First-principles data

## polar orthorhombic (space group No. 29) Hf$_{0.5}$Zr$_{0.5}$O$_2$ with Y on 6.25% of cation sites, compensating V_O on 1.56% and uncompensated V_O on 3.12% of O sites, fully relaxed, one Hf$_{15}$Zr$_{15}$Y$_2$O$_{61}$ SQS, lowest unconstrained polarization switching pathway found for 32 f.u.
r2SCAN+rVV10 results
remark: not checked against measurements; the saddle is unconfirmed; its saddle is one of uniform reversal; a path that begins at a vacancy wasn't tried
ferroelectric switching energy barrier: 39.0 meV per formula unit

## SiOCH, modeled as methylated amorphous SiO$_2$ with 2.8 Si-CH$_3$ and 1.4 OH per nm², reaction O-H* + MoO2Cl2 → O-MoO2Cl* + HCl at a full inhibitor layer of (dimethylamino)trimethylsilane (bound by SiMe3(NMe2) + H* → SiC3H9* + C2H7N; 0.7 per nm²), 1.45 nm² surface unit cell
r2SCAN+rVV10 results
remark: not checked against measurements; one patch of a glass that a learned potential made; the slab may have a lower form
energy of the transition state with respect to the separated reactants: 0.64 eV
reaction barrier from the adsorbed state: 1.12 eV
ΔE, separated reactants → adsorbed products: 0.10 eV
energy of the separated products relative to the separated reactants: 0.38 eV

## SiI adsorbed on Sc/Si-terminated ScSi(010) (axes c < a < b)
r2SCAN+rVV10//rev-vdW-DF2 results
remark: the same calculation in rev-vdW-DF2 missed its lab check; the program warned about an electronic state; some starts fell apart, so it may be short-lived
E$_f$ [SiH$_4$(g)/HI(g)/H$_2$(g) reference]: -2.35 eV

## ditantalum carbide (Ta$_2$C) (P$\bar{3}$m1), point defect Ru$_\text{i}$
PBEsol on r2SCAN geometries results
remark: not checked against measurements; a lower, disordered structure isn't counted
impurity formation energy of Ru with μ_Ru = E$_{bulk}$(Ru): 6.31 eV

## the aqueous cleavage of the Si-O bond of Si(OSi(OH)3)(OH)2-OSi(OH)3 (a cluster model of SiO2) by HF with H3O⁺, 3 further explicit waters, etchant at 1 mol/L, its parts already together, associative path
ωB97M-V/C-PCM//B3LYP-D4 results
remark: this method missed its lab check
G$_{rel}$ of the product complex (25 °C, reference: infinitely separated reactants): 4.7 kJ mol⁻¹

## isolated system of one neutral gallium atom and one neutral iodine atom, lowest-energy state found, zero impact parameter, as a function of c.m. collision energy
scalar-relativistic LDA results
remark: not checked against measurements
distance of closest approach at 1000 eV: 0.651 Å
distance of closest approach at 3000 eV: 0.4634 Å

## titanium-doped ZrO$_2$ in the polar Pca2_1 phase, Ti on 6.25% of cation sites, (111) epitaxial film, -2% biaxial strain, alloy modeled by one Zr$_{30}$Ti$_2$O$_{64}$ SQS
r2SCAN meta-GGA results
remark: not checked against measurements
a: 5.232 Å
cell parameter b: 5.015 Å
c: 5.048 Å

## tetragonal ZrO$_2$ (P42/nmc), lattice-matched to the polar phase's (001) plane under +1% biaxial strain, in its own preferred orientation by energy
RPA@r2SCAN on r2SCAN+rVV10 geometries results
remark: the same calculation in r2SCAN+rVV10 missed its lab check
total energy relative to the ferroelectric orthorhombic (Pca2_1) film: 41.8 meV per formula unit

## amorphous 2:1:3 indium-gallium-zinc oxide, Zn atom (bonded to 5 O; 2.52 Å from the defect) at interstitial H (charge -1; as a hydroxyl; nearest metals Zn at 2.5 Å, Zn at 2.5 Å, Zn at 2.6 Å, In at 2.7 Å and In at 2.7 Å)
LAK on r2SCAN geometries results
remark: such values missed their lab check; a learned potential made the glass; metals trap two of the electrons, and in HSE06 such forms are almost never as stable as charge +1; includes a lasting rearrangement of the glass
⁶⁷Zn NQCC (C_Q): 14.2 MHz

## orthorhombic iridium monosilicide
RPBE results
remark: the lattice has imaginary phonons at 295 K in one or more functionals
lattice constant a: 5.5934 Å
cell parameter along the b axis: 3.2984 Å
lattice constant c: 6.3282 Å
experiment: a = 5.546 Å (powder, on the paper's own axes)

## thermal ALD of Ru on Ru(0001) from Ru(Me-amd)2(CO)2, then O2, doses: 10 Pa for 2 s then 100 Pa for 10 s, with 5 s purges, Me-amd: N,N'-dimethylacetamidinate
a mean-field microkinetic model on optB88-vdW//rev-vdW-DF2 (worse than guessing on published processes) results
remark: this model missed its lab check; the model has no sink for the precursor's carbon, so any that stays limits growth; self-limited growth, with solid RuO2 favoured
net growth per cycle (GPC) of Ru at 200 °C: 0.97 atoms/nm²

## ordered Mg$_{0.5}$Zn$_{0.5}$O (Pmc2$_1$), point defect As$_\text{Zn}$, ordered alloy, under the most favorable growth conditions for the defect, Δμ_As = 0 eV and Δμ_Zn = -0.97 eV relative to the elemental phases
r2SCAN with HSE06 band edges results
remark: the host itself is unstable; the chemical potentials are unsure; not checked against measurements
defect formation energy of the +1 charge state for E$_F$ at the valence band edge: -0.67 eV
formation energy for E$_F$ in the middle of the band gap: 1.26 eV

## Si (Fd-3m), ordered alloy with O on 1 of 16 Si sites, neutral Si15O cell of symmetry Imm2, in tension along [111], other stresses relaxed
r2SCAN meta-GGA results
remark: the cell distorts with no load, and only one orientation of that was followed
true axial stress σ$_t$ under 1% tensile strain: 1.53 GPa
true axial stress σ$_t$ under 2.5% tensile strain: 3.71 GPa
true axial stress σ$_t$ under 5% tensile strain: 7.17 GPa
true axial stress σ$_t$ under 7.5% tensile strain: 10.3 GPa
true axial stress σ$_t$ under 10% tensile strain: 13.0 GPa
true axial stress σ$_t$ under 12.5% tensile strain: 15.2 GPa

## α-aluminum(III) oxide (R$\bar{3}$c), point defect Pd$_\text{Al}$, +1 charge state, 1 × 10²⁰ defects per cm³, at 300 K within the relaxation time approximation, excluding scattering by free carriers
PBEsol (partly with r2SCAN force constants) + T-matrix and Boltzmann transport results
remark: the same calculation in r2SCAN missed its lab check on dopants that give free carriers; the defect's scattering is probably a little low
frequency below which phonons contribute 50% of κ$_L$: 4.2 THz
phonon mean free path at 50% cumulative thermal conductivity: 44 nm

## amorphous HfO$_2$/monolayer MoS$_2$ stack, O atom (bonded to 4 Hf at 2.06 to 2.30 Å; 5.9 Å into the amorphous HfO2 from the interface) in a stack
r2SCAN ΔSCF on HSE06+D3(BJ) geometries results
remark: atoms' shifts narrowly missed their lab check; one small model of the interface
ΔE$_B$(O 1s) referenced to the average line position inside the a-HfO$_2$ layer: 0.29 eV

## formation of MoH(CH3O)(CO)5 from Mo(CO)5 and CH3OH by gas-phase oxidative addition
ωB97X-D3(BJ) results
interatomic distance of the former O–H bond in the product: 3.63 Å
Mayer bond index for the cleaved O-H bond in the product: 0.02
Mo-O distance in the product (new bond): 2.05 Å
product Mayer bond order for the newly created Mo–O bond: 0.80
Mo-H distance in the product (new bond): 1.73 Å
product Mayer bond order for the newly created Mo–H bond: 0.68

## gas-phase reaction Nb(NtBu)(NEt2)3 → Nb(NtBu)(NEt2)2 + NEt2
a collision-limit estimate on ωB97M(2)//PBE0-D3(BJ) results
remark: not checked against measurements
upper bound on log10(k∞/s⁻¹) at 200 °C: -18.1
upper bound on log10(k∞/s⁻¹) at 300 °C: -11.3
upper bound on log10(k∞/s⁻¹) at 400 °C: -6.5

## C_N at the 180° domain wall parallel to (10$\bar{1}$0) in hexagonal wurtzite AlN, IDB* (zigzag) domain wall, total defect charge q = -1, one per 93 Å² of wall area
LDA on r2SCAN+rVV10 geometries results
remark: not checked against measurements; uncorrected for its images' field, which can attract the wall
defect–domain-wall binding energy (positive = attractive): 0.029 eV
absolute domain-to-domain energy difference of the defect: 0.000 eV

## Σ3 (112)[1-10] symmetric tilt grain boundary in CsCl-type RuAl
RPBE results
remark: not checked against measurements
W$_{sep}$: 4.15 J m-2

## gas-phase reaction [Al(OtBu)3]2 → 2 Al(OtBu)3
a collision-limit estimate on PBE0-D3(BJ) results
remark: not checked against measurements
upper bound on log10(k∞/s⁻¹) at 200 °C: -9.7
upper bound on log10(k∞/s⁻¹) at 300 °C: -4.4
upper bound on log10(k∞/s⁻¹) at 400 °C: -0.6

## bare p(2×2)-reconstructed Si$_{0.5}$Ge$_{0.5}$(100) surface with buckled dimers, recoil ejection of Si from the surface, kick 50° from the outward normal at a random open azimuth to the Si atom, which has 3 Si-Ge bonds to the surface and lies 0.88 Å below the highest atom, 1.22 nm² cell at 0 K, one trajectory after a recoil of 7.029 eV
r2SCAN molecular dynamics results
ΔPE at 115.31 fs: 5.57 eV
ΔPE at 148.07 fs: 5.63 eV

## short-circuited NbN(111)/GaN(0001)/NbN(111) capacitor with a wurtzite film and Nb-terminated electrodes, 8 cation layers thick, rock-salt NbN strained to match the film, single domain
r2SCAN+rVV10 results
remark: the same calculation in HSE06 missed its lab check; an interface reacted; a band edge is near the Fermi level in r2SCAN+rVV10, so carriers may spill into the film; in GaN, electron barriers came out too high and hole barriers too low
electron injection barrier at the electrode from which the polarization points away: 0.65 eV
electron barrier height for polarization directed toward the interface: 0.19 eV
hole injection barrier at the electrode from which the polarization points away: 1.69 eV
p-type Schottky barrier with polarisation pointing towards the interface: 2.15 eV

## gas-phase dissociative ionization e⁻ + TaCl4(StBu) → TaCl3(StBu)⁺ + Cl + 2 e⁻
PBE0-D3(BJ)//ωB97X-D3(BJ) results
remark: not checked against measurements
thermochemical threshold at 0 K: 10.13 eV

## α-gallium sesquioxide, point defect Na$_\text{Ga}$, defect charge -2, conc. 1E20 cm-3, w/o free-carrier scattering, directional avg.
PBEsol (partly with r2SCAN force constants) + T-matrix and Boltzmann transport results
remark: the same calculation in r2SCAN missed its lab check on dopants that give free carriers; the defect's scattering is probably a little low
reduction in lattice thermal conductivity at 300 K: 6.9 %
increase in thermal resistivity at 300 K: 4.9 m K/kW

## gas-phase dissociative ionization e⁻ + GaH2(SMe) → GaH(SMe) + H⁺ + 2 e⁻
r2SCAN-D4//ωB97X-D3(BJ) results
remark: not checked against measurements
thermochemical threshold at 0 K: 16.86 eV

## oxygen as an interstitial impurity at the asymmetric 35.4° Σ27 boundary (1 $\bar{4}$ 1)∥($\bar{1}$1 $\bar{4}$ 5) of bcc molybdenum, site 36 of 87, sorted from most to least stable with an ML potential, 0.79 solute atoms nm⁻²
r2SCAN + Landauer transport results
remark: this method missed its lab check on pure metals' clean boundaries
ΔRA relative to the clean boundary: 0.051 fΩ m²
specific resistance: 0.996 fΩ m²
R̄ (incident from (1 $\bar{4}$ 1) grain): 55.2 %
R̄ (incident from ($\bar{1}$1 $\bar{4}$ 5) grain): 54.5 %
G/A (Landauer): 0.5507 ×10¹⁵ S/m²

## α-Ta5Si3 (I4/mcm), r2SCAN structure
DFT (PBEsol) results
mean Fermi velocity v$_F$: 5.27 ×10⁵ m/s

## RhF$_6$ adsorbate on the Al/Rh-terminated RhAl(110) facet
r2SCAN+rVV10//rev-vdW-DF2 results
remark: the same calculation in rev-vdW-DF2 missed its lab check; some starts fell apart, so it may be short-lived
chemisorption or physisorption energy (negative if bound): -6.00 eV
E$_f$ [reference phases: Rh(s), HF(g), H$_2$(g)]: 1.31 eV

## non-crystalline In-Zn oxide of metal composition In:Zn = 1:1, O atom (bonded to 2 In and 1 Zn; to 3 In and 1 Zn without the defect; 3.03 Å from the defect) at an O vacancy holding one H (charge -1; as H on metal; the missing O was bonded to 2 In and 1 Zn; nearest metals In at 1.6 Å, In at 1.8 Å, Zn at 2.3 Å, In at 3.2 Å and In at 3.3 Å)
r2SCAN meta-GGA results
remark: not checked against measurements; a learned potential made the glass; the structure isn't a minimum in HSE06; it may ionize in a larger cell; metals trap two of the electrons, and in HSE06 such forms are almost never as stable as charge +1; without the cell's charged background, about 0.2 eV higher per unit of positive charge; with the core hole its sign may differ
initial-state chemical shift of the O 1s binding energy from its mean in the defect-free film: -0.31 eV
initial-state contribution to the O 1s binding energy shift, referenced to the same atom with no defect present: -0.29 eV

## an adatom of Zr on free-standing monolayer 2H-MoS2
r2SCAN+rVV10 results
remark: such values missed their lab check
(+1/+2) charge transition level above the VBM: 0.19 eV
(+1/+2) charge transition level below the CBM: 1.58 eV
CTL (+2/+1) w.r.t. vacuum: -5.97 eV

## NH$_2$/NH-terminated amorphous Si$_3$N$_4$ (4.3 NH$_2$/nm², 4.3 NH/nm²), reaction N-H* + MoCl5 → N-MoCl4* + HCl at a full inhibitor layer of pinacolborane (bound by HBpin + H* → BC6H12O2* + H2; 1.7 per nm²), 1.16 nm² surface unit cell
rev-vdW-DF2//r2SCAN+rVV10 results
remark: not checked against measurements; its edge-sharing tetrahedra may be unusually reactive; one patch of a glass that a learned potential made; other bonds change too; the slab has a lower form
ΔE, separated reactants → adsorbed products: -0.77 eV
energy of the separated products relative to the separated reactants: -0.25 eV

## hydrogenated amorphous silicon carbonitride (SiCN:H) with 21% H (modelled as Si46N32C26H28), reaction Si-N + NH3 → Si-NH2 + H-N of one molecule with one Si-N bond, at one 1.79 Å bond picked for a low transition state and for a low product, with the attacked Si bonded to 1 H and 3 N, and the leaving N to 3 Si at angles of 89° and 120° to the bond
PBE0-D3(BJ) on r2SCAN+rVV10 geometries results
remark: not checked against measurements; the glass is a bond-switching model; this glass's gap and easiest reactions may be those of defects
ΔE(free molecule + empty glass → pre-reaction complex): 0.17 eV